FeRh₄La₂As₃ (P-4m2) was studied in rMGGAC, where its magnetic moment per atom equals 0.30 μB/atom. kyanite (Al₂SiO₅) was studied in PET-OMat-S (machine-learned potential), where its mean atomic volume equals 9.5 Å3/atom. In experiments on it, the volume is 9.17 Å³/atom (298 K, diffraction). Within r²SCAN+rVV10, Y4FeNi3 (I4/mmm) (remark: doubtful: it includes the strain energy of another functional's geometry) is found to have a ΔH_f of -0.11 eV per atom. Hf2Ir2CoNiAl2 (P-4m2) (+1% uniaxial strain along [100]) was studied in SevenNet-l3i5 (machine-learned potential), where its mean atomic volume equals 15.0 Å3/atom. ZnSnHfN (Cmcm) was studied in PBEsol, where its density of states N(E) averaged over approximately E_F ± 0.2 eV equals 0.280 states/eV per atom. Within r2SCAN, Cd₄HgS₃Se₂ (Imm2) is found to have a mean atomic volume of 26.9 Å3/atom. Within SOGGA11, TaPd4 (I4/m) (on the lattice of TaNi4) is found to have a density of states N(E) averaged over approximately E_F ± 0.2 eV of 0.682 states/eV per atom. Sn₈S₄SeTe₃ (C2/m) (under uniaxial strain of +2% in the [001] direction) was studied in r2SCAN, where its computed E_gap equals 0.00 eV. Hg4Se3Te (R3m) was studied in CHGNet 0.3.0 (machine-learned potential), where its mean atomic volume equals 32.2 Å3/atom. Within AM05, ZrNi4Zn2Ge (P4/mmm) is found to have a density of states N(E) averaged over approximately E_F ± 0.2 eV of 0.581 states/eV per atom. Within r2SCAN, PdMo (Pm-3m) is found to have a ΔH_f of 0.54 eV per atom. A 2D form of TiSSe (uniaxial strain of +4% in the sheet plane, transverse to the shortest primitive vector) was studied in SevenNet-l3i5 (machine-learned potential), where its strain energy per atom equals 9.434 meV per atom and its uniaxial stress (tension positive) equals 2.144 N/m. Ga₅Co₆Ge (Cmmm) (alternating spin-up and spin-down (001) planes) was studied in r2SCAN (remark: doubtful: it includes the strain energy of another functional's geometry), where its energy relative to the ferromagnetically initialized state equals -13.27 meV per Co atom. Pd3InSnBi (R3) was studied in OFR2 (remark: doubtful: it includes the strain energy of another functional's geometry), where its ΔH_f equals -0.30 eV per atom. SbGa₃Se₆ (P2₁/m) was studied in r²SCAN+D3(BJ), where its mean atomic volume equals 25.0 Å3/atom. Within SCAN, Ba3SnO4 (Amm2) is found to have a computed E_gap of 1.98 eV. Within GW (G0W0@r²SCAN), CdPb₄S₂Se₃ (R3m) is found to have a computed E_gap of 0.85 eV. MoPt5Cu4 (P4/mmm) was studied in SevenNet-0 (machine-learned potential), where its mean atomic volume equals 14.3 Å3/atom. Within LDA+SOC, Al₃Ti₂W (Amm2) (under uniaxial strain of +2.4% in the [001] direction) is found to have a density of states N(E) averaged over approximately E_F ± 0.2 eV of 0.733 states/eV per atom. Nb₂La₂PbO₉ (I4/mmm) was studied in PBEsol, where its m_e* equals 0.43 m0. bcc Ag (at 10 GPa) was studied in SCC-DFTB (tight binding), where its density of states N(E) averaged over approximately E_F ± 0.2 eV equals 0.331 states/eV per atom and its Fermi-surface average of v_F equals 11.82 10⁵ m/s. Within BLYP, MgMnRh2 (Fm-3m) (on the lattice of MgTaRh2) is found to have a density of states N(E) averaged over approximately E_F ± 0.2 eV of 1.072 states/eV per atom, a Fermi-surface average of v_F of 2.740 10⁵ m/s, a spin polarization P close to the Fermi level of 51.64 % and a highest spin magnetic moment among all atomic sites of 3.870 μB. Within OFR2, RhIrSi₂ (P2₁/m) ((010) biaxial strain, ε = +0.5%) (remark: doubtful: the average over energy may be far from the value at the Fermi level itself, and can even change the other way) is found to have a density of states N(E) averaged over approximately E_F ± 0.2 eV of 0.336 states/eV per atom. ZnHgSSe (P6₃mc) was studied in TASK, where its m_e* equals 0.13 m0. CdSn2O2I2 (C2/m) was studied in DD-r²SCANH, where its computed min. direct gap equals 2.850 eV. CdPb₄S₄Se (R3m) (in the Pb₄GeS₄Se lattice) was studied in HSE06, where its mean nearest-neighbor separation equals 2.917 Å and its average of the 6 shortest interatomic distances from the Cd site equals 2.837 Å. GaCo₄Mn₃ (I4₁/amd) was studied in MACE-MPA-0 (machine-learned potential), where its mean atomic volume equals 11.9 Å3/atom. SnCrSrBaO₆ (F-43m) ((001) biaxial strain, ε = -1.5%) was studied in MS0, where its highest spin magnetic moment among all atomic sites equals 1.875 μB. Within r²SCAN+D3(BJ), AlGa₄InN₆ (P3) (under uniaxial strain of -0.5% in the [0001] direction) is found to have a computed E_gap of 2.28 eV. Within HSE06, YbTlS₂ (P6₃/mmc) is found to have a calculated density of 7.282 g/cm^3, a mean nearest-neighbor separation of 2.832 Å, a cell length a of 3.929 Å, a unit-cell parameter c of 15.06 Å and an average of the 6 shortest interatomic distances from the Tl site of 3.235 Å. In the lab, it shows a = 3.945, c = 15.277 Å (hexagonal beta-RbScO2 type, single crystal, 273 K, single-crystal X-ray diffraction). InPt₆Co (P4/mmm) ((001) biaxial strain, ε = -0.5%) was studied in PBEsol (remark: not the ground state), where its magnetic moment per atom equals 0.40 μB/atom. Sc₁₀Sb₃As₅Te₂ (Amm2) was studied in MACE-MPA-0 (machine-learned potential), where its ΔH_f equals -1.18 eV per atom.